Calculated properties

Sc2OS2 (P4/nmm, No. 129)
functional: HSE06+D3(BJ)
remark: doubtful
calculated band gap: 0.41 eV

Al3Rh2W (P4/mmm, No. 123)
functional: vdW-DF-cx
calculated band gap: 0.00 eV

Hg3Mg5S7Se (P3m1)
functional: hybrid DFT (HSE06)
calculated band gap: 1.64 eV

rhombohedral bismuth(III) telluride (R-3m, No. 166), +0.8% [0001] uniaxial strain
functional: DFT (r2SCAN)
calculated band gap: 0.72 eV
observed: unstrained Bi2Te3 (R-3m): band gap 0.13 eV (298 K)

BeSnPbSe3 (I4mm, No. 107)
functional: HSEsol
remark: doubtful: the gap is so narrow that the bands may be crossed or inverted
calculated band gap: 0.06 eV

silicon carbide (SiC) (P21/m, No. 11), at a pressure of 2.5 GPa
functional: hybrid DFT (HSE06)
calculated band gap: 0.00 eV
observed: SiC (4H, P63mc) at ambient pressure: band gap 3.26 eV (indirect)

tritin tetroxide (Sn3O4) (P21/c, No. 14), (100)-plane biaxial strain: +1.5%
functional: rev-vdW-DF2
calculated band gap: 2.10 eV
observed: Sn3O4 (P21/c): band gap 2.61 eV (nanostructure, diffuse reflectance)

C2H2N2S2 (Pbca), at 3 GPa
functional: HISS
remark: doubtful: the cells may differ in a second way, such as a distortion that only some of them made, so their differences needn't come from the stated change
calculated band gap: 4.12 eV

Ru4Cu3Ag2 (Imm2), at 2 GPa
functional: DFT (PBEsol)
calculated band gap: 0.00 eV

NiZrSi3 (Cmmm, No. 65)
functional: vdW-DF-cx
calculated band gap: 0.00 eV

In2TlCsICl3 (P1, No. 1), P1 chemical order, 45% hetero-pairs
functional: PBEsol+D3(BJ)
calculated band gap: 2.27 eV

YSc3N2 (P63/mmc, No. 194), at a pressure of 8 GPa
functional: DFT (PBEsol)
calculated band gap: 0.00 eV